Computed values

According to SevenNet-0 (machine-learned potential), Ga3RhSi2Y3 [P-62m, hexagonal] has a Voigt–Reuss–Hill shear modulus of 22.96 GPa, a VRH Young's modulus of 63.26 GPa, a C11 of 98.86 GPa, a C12 of 74.60 GPa, a C13 of 72.67 GPa and a C33 of 150.8 GPa.
According to HSE06, BaCa2LaNi [P4/mmm, tetragonal] has a density of states N(E) averaged over approximately EF ± 0.4 eV of 0.716 states/eV per atom and a highest zone-center phonon frequency of the computed cell of 173.3 cm⁻¹.
At the LDA level, CoMnNi10 [C2/m, monoclinic] (remark: doubtful: it includes the strain energy of another functional's geometry) shows a ΔHf of 0.01 eV/atom.
At the HSE06 level, CrSe8V3 [P-3m1, trigonal] shows a density of states N(E) averaged over approximately EF ± 0.4 eV of 0.320 states/eV per atom, an electron spin polarization in an energy window around EF of 60.02 % and a maximum site-projected spin moment of 3.006 μ_B.
At the SG4 level, PtRuZnZr [Pmmm, orthorhombic] shows a ΔHf of -0.65 eV/atom.
At the r2SCAN level, N4NbRuTa2 [Pmm2, orthorhombic] shows a density of states N(E) averaged over approximately EF ± 0.2 eV of 0.414 states/eV per atom.
At the r2SCAN level, AlCTa3 [Cmcm, orthorhombic] (remark: without LO-TO splitting) shows a highest optical phonon frequency at Γ of 689 cm⁻¹.
At the r2SCAN level, CuRhTi [I4mm, tetragonal] shows a theoretical density of 8.627 g/cm^3, a mean nearest-neighbour (NN) spacing of 2.603 Å, a lattice parameter along the a axis of 3.158 Å, a cell length c of 8.271 Å and an avg. NN distance at the Rh site (10 neighbors) of 2.650 Å.
At the r2SCAN level, Zn5S3SeTe [Imm2] shows a volume of 21.8 Å3/atom.
According to PET-MAD-S 1.6 (machine-learned potential), Hf2Ir6Sc3Zr [C2/m, monoclinic] has a volume of 17.2 Å3/atom.
According to TM, BN4PSi [R3, rhombohedral] has a hole effective mass mh* harmonically averaged over directions of 1.160 mₑ.
At the HSEsol+SOC level, AuCu2Zr [Pmm2, orthorhombic] (on the lattice of ZrAuAg2) shows a computed bandgap of 0.00 eV.
According to WC, LiSe2Y [P4/mmm, tetragonal] (on the lattice of LiYS2) has a density of states N(E) averaged over approximately EF ± 0.2 eV of 0.117 states/eV per atom.
At the vdW-DF level, Hf3STe5 [P3m1, trigonal] shows a ΔHf of -1.01 eV/atom.
According to vdW-DF, VAg [Pmma] has a computed bandgap of 0.00 eV.
According to LDA, KNa2POS3 [Cm] (+1.5% biaxial strain in the (001) plane) has a computed direct band gap of 3.058 eV.
At the PBEsol+DMFT level, LaNi [R-3m] shows a largest screened d-shell local moment in the paramagnetic phase of 0.081 μ_B, a maximum equal-time d-shell moment of 1.011 μ_B and an effective mass enhancement of 1.154.
According to HSE06, Ca3SiO [Imma] (-1% biaxial strain in the (001) plane) has a volume of 20.5 Å3/atom. Experiment gives unstrained Ca3SiO (Pnma) a volume of 20.98 Å³/atom (diffraction).
According to LDA, CrNb4 [R-3m, rhombohedral] has a density of states N(E) averaged over approximately EF ± 0.2 eV of 1.145 states/eV per atom.
According to PBEsol, Cl5Fr2NbSe [I4mm, tetragonal] (-1.5% uniaxial strain along [001]) has a frequency of the lowest Γ-point optical mode (negative values denote imaginary frequencies) of 34.01 cm⁻¹, an orientationally averaged electronic relative permittivity εr,∞ of 3.653, a direction-averaged n(0) of 1.911 and a birefringence (ne − no) of 0.095.
At the PBEsol level, AgScTe2 [P3m1, trigonal] shows a computed bandgap of 0.36 eV.
According to r2SCAN+D3(BJ), trigonal Se has a frequency of the lowest Γ-point optical mode (negative values denote imaginary frequencies) of 106.4 cm⁻¹, an average lattice thermal conductivity at 300 K of 2.139 W m-1 K-1, a lattice thermal conductivity perpendicular to the c axis at 300 K of 0.879 W m-1 K-1, a c-axis κ_lat at 300 K of 4.659 W m-1 K-1 and a directionally averaged lattice thermal conductivity at 300 K without isotope scattering of 2.179 W m-1 K-1. Experimentally, it has a thermal conductivity of 0.02 W/(cm K), or 2 W/(m K) (hexagonal, 300 K), a thermal conductivity of 1.31 W/(m K) (gray, in the basal plane, 300 K) and a thermal conductivity of 4.52 W/(m K) (along c, 300 K, recommended value from a compilation of measurements).
According to PBE0, ordered MgZn0.75Hg0.25As [P1, triclinic] has a computed direct band gap of 1.453 eV.
According to MACE-MPA-0 (machine-learned potential), La2Hf2O7 [C2/m] has a Voigt–Reuss–Hill shear modulus of 25.70 GPa, a VRH Young's modulus of 70.72 GPa, a highest zone-center phonon frequency of the computed cell of 706.9 cm⁻¹, a νH of 0.376, a polycrystalline P-wave velocity of 4.585 km s⁻¹ and a transverse elastic wave velocity in the polycrystal of 2.046 km s⁻¹.
According to vdW-DF2, BiSc3SeTe5 [Cm, monoclinic] (-2% biaxial strain in the (100) plane) has a computed direct band gap of 0.837 eV.
According to r2SCAN, SeSnZn [P3m1, trigonal] has a frequency of the lowest Γ-point optical mode (negative values denote imaginary frequencies) of 38.75 cm⁻¹.
According to BLYP, B2Ga3Sb5 [Imm2, orthorhombic] (remark: doubtful: the gap is so narrow that the bands may be crossed or inverted) has a computed direct band gap of 0.122 eV.
According to GFN1-xTB (tight binding), ordered Ge0.2Si0.8C [I-4m2, tetragonal] has a Debye temperature ΘD from the average sound velocity of 890.5 K.
At the HSE06 level, chalcopyrite AgInS2 [I-42d] shows a volume of 24.8 Å3/atom. Experiment gives AgInS2 (I-42d) a volume of 24.16 Å³/atom (diffraction).
At the evGW@r2SCAN level, MnO3Zn [R-3, rhombohedral] shows a computed bandgap of 4.16 eV.
At the LDA (VWN) level, CaZrIr2 [P4/mmm] (remark: doubtful) shows a density of states N(E) averaged over approximately EF ± 0.2 eV of 0.397 states/eV per atom and a mean carrier speed at the Fermi energy of 5.048 10⁵ m/s.
At the AK13 level, Ag2CaCl6Sn [R3, rhombohedral] (on the lattice of Ag2PbSnCl6) shows a computed direct band gap of 4.460 eV.